Computed values

PBE+U predicts that NbTaLi2O6 in R-3 has a computed band gap of 2.78 eV. DFT (LDA) predicts that 3R-InCuO2 (ε_biax = +2.25% in the (0001) plane, all other strains zero) (remark: doubtful: the gap is so narrow that the bands may be crossed or inverted) has a computed band gap of 0.10 eV. WC predicts that WZrO5 in I4mm has a computed band gap of 1.26 eV. DFT-PBE gives W3ZrSi4 in Pmm2 (under +3% shear between [001] and [010]) a computed band gap of 0.00 eV. PBE+D3 predicts that SnCdO3 in R32 has a computed band gap of 0.20 eV. As measured, SnCdO3 (Pnma) has an optical gap of 3.0 eV (at an unstated temperature). revPBE gives ordered Mg0.5Zn0.5O in P3m1 (uniaxial strain ε = -3% along [0001]) a computed band gap of 1.92 eV. Measurements on Mg0.5Zn0.5O (alloy, P63mc) find a band gap of 4.5 eV (film). PBE0@PBE predicts that Ge5SiP6 in Cm has a computed band gap of 1.24 eV. MS2 predicts that NiCo2FeB4 in Pm (+2% biaxial strain parallel to (010)) has a computed band gap of 0.00 eV. DFT-PBEsol predicts that Pb3Zr2SnO9 in Pm (remark: doubtful: it relaxed to a cell whose proportions differ from the given one's by over 8%) has a computed band gap of 2.71 eV. GW (G0W0 from PBE) predicts that cubic PbRbI3 in Pm-3m has a computed band gap of 2.10 eV. hybrid DFT (HSE06) gives ZrPbSi2O8 in Pmmm (at 10 GPa) a computed band gap of 2.17 eV. hybrid DFT (HSE06) gives ordered Cd0.5Zn0.5O in P3m1 (+4.5% biaxial strain parallel to (0001)) a computed band gap of 1.49 eV. DFT-PBE predicts that VBaO2S in Pmm2 (under uniaxial strain of +2.25% in the [010] direction, other dimensions fixed) has a computed band gap of 0.00 eV. DFT (r2SCAN) gives SnSi2CGe2 in P3m1 (+2% biaxial strain parallel to (0001)) a computed band gap of 0.00 eV. DFT-PBE gives Na2CuCl3 in P-3m1 (at 6 GPa) a computed band gap of 2.28 eV. revPBE gives Zn3Ca2Si in R-3m a computed band gap of 0.00 eV. DFT-PBE gives Re in P63/mmc (+3% uniaxial strain along [0001], other dimensions held) a computed band gap of 0.00 eV. Measurements on unstrained Re (phase not stated) find a band gap of 0 eV (a metal, no gap). HSE06@PBE predicts that a sheet of BiSbTe3 (+0.75% biaxial strain in its plane) has a computed band gap of 1.17 eV. DFT-PBEsol predicts that Ge5Sn in P2/m (ε_biax = +2.4% in the (001) plane, all other strains zero) has a computed band gap of 0.00 eV. HSE06@PBE gives RbBr in Pm-3m (+1% biaxial strain parallel to (001)) a computed band gap of 5.53 eV. When unstrained RbBr (Fm-3m) is measured, the band gap is 7.2 eV. GW (G0W0 from PBE) gives FeNbSb half-Heusler a computed band gap of 0.18 eV. Experiment gives it a band gap of 0.41 eV (room-temperature FTIR reflectance). hybrid DFT (HSE06) gives TiSi2O6 in C222 (lattice parameters set to SnSi2O6 values) a computed band gap of 5.75 eV. PBE+D3(BJ) gives Zn2AgMg in Fm-3m (under 12 GPa pressure) a computed band gap of 0.00 eV. PBE+U predicts that Zn2TiGeO6 in R3 (on the lattice of Zn2SnGeO6) has a computed band gap of 2.57 eV. HSEsol gives IrO2 in P42/mnm a computed band gap of 0.00 eV. When it is measured, the band gap is 0 eV (rutile, metallic, no gap). hybrid DFT (HSE06) predicts that Ge2Sc2S5 in P-3m1 has a computed band gap of 1.37 eV. DFT (r2SCAN) predicts that FeCrCN in P3m1 has a computed band gap of 0.00 eV. HSE06@PBE gives NaO4I in I41/a (-1.2% uniaxial strain along [110]) a computed band gap of 3.97 eV. HSE06@PBE gives ordered Sn0.5Si0.5O2 in P21/c a computed band gap of 4.07 eV. PBE+rVV10L gives MoTeSe in R3m a computed band gap of 0.54 eV. DFT-PBEsol predicts that Cu2MnSnS4 in I-42m (on the lattice of Cu2MnSnSe4) has a computed band gap of 0.00 eV. When unstrained Cu2MnSnS4 (stannite, I-42m) is measured, the band gap is 1.59 eV (direct). DFT (LDA) predicts that Ni3Co3Fe2 in P4mm has a computed band gap of 0.00 eV.